Formula	Symmetry	System	Theory	Remark	Volume [Å³/atom]	expt.
W3Ag	P2/m	ε_biax = +0.5% in the (001) plane	MACE-MPA-0 (machine-learned potential)	-	16.2	-
Fe4Hf3Si6	I4/mmm	-	PBE	-	14.5	-
Ba2AlTaO6	P4/mmm	-	PBE	-	13.2	-
LaScO3	P3m1	at 6 gigapascals	PBE	-	13.5	LaScO3 (Pnma) at ambient pressure: volume 13.31 Å³/atom (diffraction)
In2Al3P2As3	Imm2	-	PET-MAD-S 1.6 (machine-learned potential)	-	24.0	-
GeBi4Te7	P-3m1	under uniaxial strain of +2.4% in the [11-20] direction	GFN1-xTB (tight binding)	-	29.0	-
CuSn3	C2/m	at 6 GPa	PET-OMat-S (machine-learned potential)	doubtful: it relaxed to a cell whose proportions differ from the given one's by over 8%	21.7	-
GaAlO3	I4/mcm	at 16 gigapascals	PBEsol	-	8.6	-
zircon-type LuAsO4	-	-	PET-OMAD-S (machine-learned potential)	-	13.1	volume 12.53 Å³/atom (diffraction)
L11 NiCu	R-3m	-	PBE	-	11.3	-
Pt2Ni2GeSi3	Pm	+0.75% uniaxial strain along [100]	PET-OMat-S (machine-learned potential)	-	14.1	-
Cd4Se3S	Pm-3m	-	PET-OMAD-S (machine-learned potential)	-	21.7	-
Cs	P63/mmc	-	r2SCAN	-	124.7	Cs (Im-3m): volume 111.66 Å³/atom (78 K, diffraction)
CdZnS2	P3m1	under uniaxial strain of -2.4% in the [0001] direction	Stillinger-Weber (force field)	-	21.9	-
MoFe	Cmme	under uniaxial strain of +1% in the [100] direction	PBEsol	-	13.3	-
Mg2CdZnO4	C2/m	ε_biax = +1% in the (100) plane	CHGNet 0.3.0 (machine-learned potential)	-	11.0	-
HfMoSe4	P-4m2	-	PET-OMat-S (machine-learned potential)	doubtful	22.2	-
V2S5	I4/mmm	-	WC	-	28.5	-
Gd2CoIn8	P4/mmm	-	PBE+U	-	23.9	-
Sr2HfZrO6	C2/m	-	SevenNet-l3i5 (machine-learned potential)	-	14.2	-
zinc-blende InP	F-43m	-	GFN1-xTB (tight binding)	-	26.7	volume 25.03 Å³/atom (diffraction)
Rb2NiAs2O7	P21212	-	PBE+U	-	18.2	-
PbRu2SnO6	P4/mmm	-	PBE	-	12.6	-
K4AgAuP2	C2/m	C2/m-ordered, unlike-pair fraction 33%	PET-MAD-S 1.6 (machine-learned potential)	-	27.9	-